DFT results

| Formula | Symmetry | System | Functional | Result | experiment |
|---|---|---|---|---|---|
| ordered In0.5Al0.25Ga0.25P0.75As0.25 | Amm2, No. 38 | neutral phosphorus-on-arsenic antisite (PAs), 32-site supercell | r2SCAN meta-GGA | calculated largest spacing between adjacent energy levels near the Fermi level 1.206 eV; calculated energy of the lowest unoccupied state relative to the highest occupied state 1.206 eV | - |
| ReNCl$_{4}$ (rhenium nitride tetrachloride) | I4, no. 79 | S incorporated on the N sublattice, 1 out of 4 | r2SCAN meta-GGA | calculated largest spacing between adjacent energy levels near the Fermi level 0.897 eV; calculated energy of the lowest unoccupied state relative to the highest occupied state 0.000 eV | - |
| Bi$_{2}$Sb$_{2}$Se$_{3}$Te$_{3}$ | - | neutral Te monovacancy (next to 3 Sb) in a sheet, 20-atom supercell | DFT-LDA | calculated largest spacing between adjacent energy levels near the Fermi level 0.407 eV; calculated energy of the lowest unoccupied state relative to the highest occupied state 0.182 eV | - |
| layered α-lithium aluminate | - | neutral Al monovacancy, 64-atom supercell | RPBE | calculated largest spacing between adjacent energy levels near the Fermi level 6.301 eV; calculated energy of the lowest unoccupied state relative to the highest occupied state 0.000 eV | - |
| ordered Ge$_{0.5}$Si$_{0.5}$O$_{2}$ | P2$_{1}$, no. 4 | Ga incorporated on the Si sublattice, 1 out of 4 | GGA-PBE | calculated largest spacing between adjacent energy levels near the Fermi level 3.711 eV; calculated energy of the lowest unoccupied state relative to the highest occupied state 0.021 eV | - |
| 3C-silicon carbide | F$\bar{4}$3m, no. 216 | neutral interstitial Li, 54-atom supercell | r2SCANh | calculated largest spacing between adjacent energy levels near the Fermi level 1.999 eV; calculated energy of the lowest unoccupied state relative to the highest occupied state 0.000 eV | undoped SiC (3C, F-43m): band gap 2.36 eV (298 K) |
| zircon-type hafnium silicate | - | - | GGA-PBEsol | calculated largest spacing between adjacent energy levels near the Fermi level 5.283 eV; calculated energy of the lowest unoccupied state relative to the highest occupied state 5.283 eV | HfSiO4 (amorphous): band gap 6.0 eV |
| ordered Mg$_{0.5}$Zn$_{0.5}$O | P$\bar{6}$m2, no. 187 | N incorporated on the O sublattice (next to 3 Mg and 2 Zn), doped with 6.25% nitrogen | GGA-PBE | calculated largest spacing between adjacent energy levels near the Fermi level 0.868 eV; calculated energy of the lowest unoccupied state relative to the highest occupied state 0.000 eV | Mg0.5Zn0.5O (alloy): band gap 4.5 eV (film) |
| monoclinic Y2O3 | C2/m | Cl substituting for O (site 5 of 5), 1 in 18 | GGA-PBE | calculated largest spacing between adjacent energy levels near the Fermi level 3.704 eV; calculated energy of the lowest unoccupied state relative to the highest occupied state 0.000 eV | undoped Y2O3 (Ia-3): band gap 5.8 eV |
| AlInO$_{3}$ | R32, no. 155 | neutral O interstitial, 40-atom supercell | GGA-PBEsol | calculated largest spacing between adjacent energy levels near the Fermi level 2.311 eV; calculated energy of the lowest unoccupied state relative to the highest occupied state 2.311 eV | - |
| alpha-silicon nitride | P31c, no. 159 | Se incorporated on the N sublattice (site 3 of 4), 1 out of 16 | HSE06@PBE | calculated largest spacing between adjacent energy levels near the Fermi level 2.353 eV; calculated energy of the lowest unoccupied state relative to the highest occupied state 1.442 eV; total spin moment m$_{s}$ of the cell 1 μ_B; max. atomic spin moment m$_{s}$ 0.187 μ_B | undoped Si3N4 (P31c): optical gap 5.6 eV (powder, diffuse reflectance edge) |
| sulvanite-type copper niobium sulfide | - | - | HSE06+D3(BJ) | calculated largest spacing between adjacent energy levels near the Fermi level 2.675 eV; calculated energy of the lowest unoccupied state relative to the highest occupied state 2.675 eV | - |
| thortveitite-type scandium disilicate | - | Sb incorporated on the Si sublattice, 1 out of 6 | GGA-PBEsol | calculated largest spacing between adjacent energy levels near the Fermi level 2.014 eV; calculated energy of the lowest unoccupied state relative to the highest occupied state 0.537 eV | - |
| Al2PSb | P3m1 | - | HSE06 hybrid DFT | calculated largest spacing between adjacent energy levels near the Fermi level 1.111 eV; calculated energy of the lowest unoccupied state relative to the highest occupied state 1.111 eV | - |
| Al$_{2}$InScO$_{6}$ | R3, no. 146 | neutral In antisite on the Sc site, 40-atom supercell | r2SCAN meta-GGA | calculated largest spacing between adjacent energy levels near the Fermi level 4.154 eV; calculated energy of the lowest unoccupied state relative to the highest occupied state 4.154 eV | - |
| Ga$_{3}$PO$_{7}$ | R3m, no. 160 | Cl incorporated on the O sublattice (1-fold site), 1 out of 21 | GGA-PBEsol | calculated largest spacing between adjacent energy levels near the Fermi level 2.709 eV; calculated energy of the lowest unoccupied state relative to the highest occupied state 0.000 eV | - |
| ordered Mg$_{0.25}$Zn$_{0.75}$O | Amm2, no. 38 | F incorporated on the O sublattice (next to 1 Mg and 3 Zn), 1 out of 16 | GGA-PBE | calculated largest spacing between adjacent energy levels near the Fermi level 1.286 eV; calculated energy of the lowest unoccupied state relative to the highest occupied state 0.000 eV | Mg0.25Zn0.75O (alloy, P63mc): band gap 3.83 eV (film, optical absorption) |
| AlIn$_{3}$P$_{2}$As$_{2}$ | R3m, no. 160 | - | revPBE+D3(BJ) | calculated largest spacing between adjacent energy levels near the Fermi level 0.752 eV; calculated energy of the lowest unoccupied state relative to the highest occupied state 0.752 eV | - |
| ordered InP$_{0.75}$As$_{0.25}$ | Amm2, no. 38 | - | GGA-PBEsol | calculated largest spacing between adjacent energy levels near the Fermi level 0.269 eV; calculated energy of the lowest unoccupied state relative to the highest occupied state 0.269 eV | - |
| hexagonal lanthanum oxide | - | Y incorporated on the La sublattice, 1 out of 12 | GGA-PBE | calculated largest spacing between adjacent energy levels near the Fermi level 3.882 eV; calculated energy of the lowest unoccupied state relative to the highest occupied state 3.882 eV | undoped La2O3 (P-3m1): band gap 5.4 eV (single crystal, optical absorption edge) |
| As$_{2}$Te$_{3}$ (arsenic telluride) | - | atomically thin sheet | LAK | calculated largest spacing between adjacent energy levels near the Fermi level 0.793 eV; calculated energy of the lowest unoccupied state relative to the highest occupied state 0.793 eV | - |
| ordered In$_{0.375}$Al$_{0.625}$N | Pm, no. 6 | - | GGA-PBE | calculated largest spacing between adjacent energy levels near the Fermi level 1.638 eV; calculated energy of the lowest unoccupied state relative to the highest occupied state 1.638 eV | - |
| HgNa$_{4}$P$_{2}$ | R$\bar{3}$m, no. 166 | - | HSE06@PBE | calculated largest spacing between adjacent energy levels near the Fermi level 1.594 eV; calculated energy of the lowest unoccupied state relative to the highest occupied state 1.594 eV | - |
| GeSi$_{5}$ | P$\bar{1}$, no. 2 | - | PBE0@PBE | calculated largest spacing between adjacent energy levels near the Fermi level 1.780 eV; calculated energy of the lowest unoccupied state relative to the highest occupied state 1.780 eV | - |
| AlInZn$_{3}$O$_{6}$ | R3m, no. 160 | Cl incorporated on the O sublattice (site 3 of 6), doped with 4.17% chlorine | vdW-DF-cx | calculated largest spacing between adjacent energy levels near the Fermi level 1.340 eV; calculated energy of the lowest unoccupied state relative to the highest occupied state 0.000 eV | - |
| AlGa$_{3}$Zn$_{2}$O$_{8}$ | R$\bar{3}$m, no. 166 | neutral Al antisite on the Ga site, 28-atom supercell | GGA-PBEsol | calculated largest spacing between adjacent energy levels near the Fermi level 2.867 eV; calculated energy of the lowest unoccupied state relative to the highest occupied state 2.867 eV | - |
| SrTiO3 | Amm2 | - | GGA-PBEsol | calculated largest spacing between adjacent energy levels near the Fermi level 1.924 eV; calculated energy of the lowest unoccupied state relative to the highest occupied state 1.924 eV | SrTiO3 (perovskite, Pm-3m): band gap 3.26 eV |
| ZnCd$_{2}$S$_{3}$ | P3m1, no. 156 | - | r2SCANh | calculated largest spacing between adjacent energy levels near the Fermi level 2.314 eV; calculated energy of the lowest unoccupied state relative to the highest occupied state 2.314 eV | - |
| Al2PAs | Cm | Ga substituting for Al (next to 1 As and 3 P), under -3.6% of biaxial strain in the (11-20) plane ({110} on the underlying cubic axes), 1 in 18 | HSE06@PBE | calculated largest spacing between adjacent energy levels near the Fermi level 1.444 eV; calculated energy of the lowest unoccupied state relative to the highest occupied state 1.444 eV | - |
| Al$_{3}$PAs$_{2}$ | Imm2, no. 44 | C incorporated on the P sublattice, 1 out of 5 | GGA-PBE | calculated largest spacing between adjacent energy levels near the Fermi level 1.344 eV; calculated energy of the lowest unoccupied state relative to the highest occupied state 0.000 eV | - |
| chalcopyrite BeSiAs$_{2}$ | - | Se incorporated on the As sublattice, 1 out of 16 | r2SCAN meta-GGA | calculated largest spacing between adjacent energy levels near the Fermi level 1.076 eV; calculated energy of the lowest unoccupied state relative to the highest occupied state 0.000 eV | - |
| hexagonal Ge$_{2}$Bi$_{2}$Te$_{5}$ | - | neutral Ge interstitial, 36-atom supercell | HSE06 hybrid DFT | calculated largest spacing between adjacent energy levels near the Fermi level 0.730 eV; calculated energy of the lowest unoccupied state relative to the highest occupied state 0.000 eV | - |